crystal	symmetry	method	longitudinal speed of sound [km/s]	transverse speed of sound [km/s]	Debye temperature [K]	measured
fluorite CdF2	Fm-3m	vdW-DF3-opt2	4.81	2.20	306	longitudinal speed of sound = 4.829 km/s (fluorite, 295 K, Hill average of single-crystal constants, ultrasonic pulse), transverse speed of sound = 2.274 km/s (fluorite, 295 K, Hill average of single-crystal constants, ultrasonic pulse), Debye temperature = 328 K
AlB2-type CrB2	P6/mmm	r2SCAN+D3	9.83	6.25	1025	Debye temperature = 726 K
alpha-titanium	-	PBE+D3	6.23	3.21	420	longitudinal speed of sound = 6.07 km/s (polycrystal, 295 K), transverse speed of sound = 3.1 km/s (isotropic), Debye temperature = 430 K (approximate)
BaIrO3	Pm-3m	vdW-DF-cx	5.37	2.75	391	BaIrO3 (3C): Debye temperature = 335 K (calorimetric, low-temperature specific heat)
marcasite chromium diantimonide	-	revPBE	4.18	2.48	283	Debye temperature = 291.1 K (single crystal, calorimetric, T^3 fit of low-temperature heat capacity)
chalcopyrite cadmium germanium arsenide	I-42d, No. 122	SCAN	4.33	2.38	267	longitudinal speed of sound = 3.78 km/s, Debye temperature = 257 K (chalcopyrite, 4.2 K, from elastic constants)
lanthanum sesquisulfide (La2S3)	Pnma, No. 62	vdW-DF-cx	5.00	2.72	311	Debye temperature = 317 K (α)
YNiC2	Amm2, No. 38	rVV10	6.90	4.00	565	YNiC2 (Cm): Debye temperature = 582 K (calorimetric, relaxation calorimetry)